Compound & Symmetry & System & experiment & Theory & Remark & Result \\
\hline
AgCNS & C2/c & +4.5% shear strain between [100] and [010] & - & vdW-DF-cx & - & computed minimum direct energy gap 2.692 eV \\
ZrRuCoGa & F-43m, no. 216 & - & - & HSE06 & doubtful & computed minimum direct energy gap 0.426 eV \\
Cs2NiTeO6 & P-3m1, no. 164 & at 12 gigapascals & - & evGW@r²SCAN & - & computed minimum direct energy gap 5.123 eV \\
GaAs5Se6Te3 & P3m1, no. 156 & - & - & LDA & doubtful: the gap is so narrow that the bands may be crossed or inverted & computed minimum direct energy gap 0.496 eV \\
CsKMgPb & Ama2, no. 40 & - & - & HSE12s & - & computed minimum direct energy gap 0.402 eV \\
TeSe2 & R-3m, no. 166 & - & - & HSE06+D3(BJ) & - & computed minimum direct energy gap 0.340 eV \\
C8H6Se2 & P21/c, no. 14 & - & - & MGGAC & - & computed minimum direct energy gap 2.887 eV \\
B8 beryllium selenide & - & at 2 gigapascals & BeSe (zincblende, F-43m) at ambient pressure: smallest direct gap 5.5 eV (direct gap at zone centre) & evGW0@r²SCAN & - & computed minimum direct energy gap 3.553 eV \\
fluorine (F) & Fmmm, no. 69 & at 6 gigapascals & - & r²SCAN+rVV10 & - & computed minimum direct energy gap 2.892 eV \\
Ca2AgCuS2F2 & P-4m2, no. 115 & keeping the Sr2AgCuS2F2 lattice & - & B1WC & - & computed minimum direct energy gap 2.013 eV; 50th-percentile optical transition energy 6.703 eV \\
Ag3SO4F & P-43m, no. 215 & -2.4% (001) biaxial strain & - & DD-RSH-CAM & - & computed minimum direct energy gap 5.707 eV \\
Ag2TiCl6 & R-3 & on the lattice of Ag2ZrCl6 & - & HSE06+D3(BJ) & - & computed minimum direct energy gap 2.991 eV \\
Pd2PtCd2S8 & C2/m, no. 12 & - & - & PBEsol & - & computed minimum direct energy gap 0.509 eV \\
PNO2F6 & C2/m & at 1 GPa & - & r²SCAN+rVV10 & - & computed minimum direct energy gap 4.042 eV \\
GeIBr2 & C2/m, no. 12 & at 1 gigapascals & - & DD-r²SCANH & - & computed minimum direct energy gap 4.229 eV \\
Mg4Zn2S3Te3 & P3m1, no. 156 & - & - & r²SCANh & - & computed minimum direct energy gap 2.474 eV \\
strontium pyrovanadate (Sr2V2O7) & Cmcm, no. 63 & keeping the Sr2Ta2O7 lattice & unstrained Sr2V2O7 (P-1): band gap 2.97 eV (powder, UV-visible absorption edge) & HSE06 & - & computed minimum direct energy gap 2.423 eV \\
LiO2Br & Cmcm, no. 63 & - & - & DD-RSH-CAM & - & computed minimum direct energy gap 5.561 eV \\
CaB2Te4 & I4/m, no. 87 & - & - & HSE06 & - & computed minimum direct energy gap 1.693 eV; hole effective mass mh* harmonically averaged over directions 0.527 mₑ \\
Sn2Nb2O7 & C2/m & - & - & optB88-vdW & - & computed minimum direct energy gap 1.939 eV \\
SiBi4Te7 & P-3m1, no. 164 & at 2 gigapascals & - & HSE06 & - & computed minimum direct energy gap 0.713 eV \\
RbLuTe2 & P63/mmc & - & - & r²SCAN+SOC & - & computed minimum direct energy gap 2.245 eV \\
gold(III) chloride (AuCl3) & P21/c, no. 14 & - & - & HSE06+D3 & - & computed minimum direct energy gap 2.711 eV \\
NaCd2AlTe4 & I-42m, no. 121 & - & - & PBE0 & - & computed minimum direct energy gap 2.607 eV \\
ordered Cu2ZnSn0.5Ge0.5Se4 & C2, no. 5 & at 1 gigapascals & - & HSE06 & - & computed minimum direct energy gap 1.054 eV \\
Ru2Ge3 & R-3c, no. 167 & - & Ru2Ge3 (high-temperature, P-4c2): band gap 0.34 eV (thermal gap) & mTASK & - & computed minimum direct energy gap 0.434 eV \\
ilmenite-type calcium stannate & - & -4.5% (0001) biaxial strain & - & TPSSh & - & computed minimum direct energy gap 4.977 eV \\
GeCl2F2 & Fdd2 & - & - & GW (G0W0 from HSE06) & - & computed minimum direct energy gap 9.078 eV \\
ordered CuI2Br0.5Cl0.5 & Pm, no. 6 & - & - & HSE06 & - & computed minimum direct energy gap 2.031 eV \\
MgIn2SnO6 & P-3m1 & on the lattice of MgGa2SnO6 & - & HSE06+D3 & - & computed minimum direct energy gap 2.350 eV; 50th-percentile optical transition energy 10.54 eV \\
Sb4TeSe3I4 & P3m1, no. 156 & - & - & TM & - & computed minimum direct energy gap 1.277 eV \\
ordered Hg0.2Zn0.8S0.6Se0.4 & Imm2, no. 44 & +1.2% (100) biaxial strain & - & r²SCAN & - & computed minimum direct energy gap 1.285 eV \\